ZnO in F-43m, -1.2% uniaxial strain along [110]
functional: Tersoff (force field)
volume: 12 Å³/atom
observed: unstrained ZnO (P63mc): volume = 11.80 Å³/atom (diffraction)